Computed values

formula & space group & functional & remark & result & lab value \\
\hline
Sc2GeC & R3m & r²SCAN & - & lowest optical phonon at the zone centre (negative if imaginary) 103.6 cm⁻¹ & - \\
BaAu3 & R-3m & HSEsol & doubtful & mean Fermi velocity 8.299 10⁵ m/s & - \\
MgLaRu2Ge2 & P4mm & GGA-PBEsol & - & resistivity times mean free path, ρλ (in the basal plane) 21.81 10⁻¹⁶ Ω m²; resistivity times mean free path, ρλ (along c) 31.77 10⁻¹⁶ Ω m²; Poisson's ratio (Hill average) 0.299; longitudinal speed of sound in a polycrystal 4.623 km/s; transverse speed of sound in a polycrystal 2.475 km/s; elastic Debye temperature 305.9 K & - \\
defect chalcopyrite ZnGa2Se4 & - & GGA-PBEsol & - & bulk modulus 43 GPa & ZnGa2Se4 (defect stannite, I-42m): bulk modulus 47 GPa (powder, 300 K, high-pressure X-ray diffraction) \\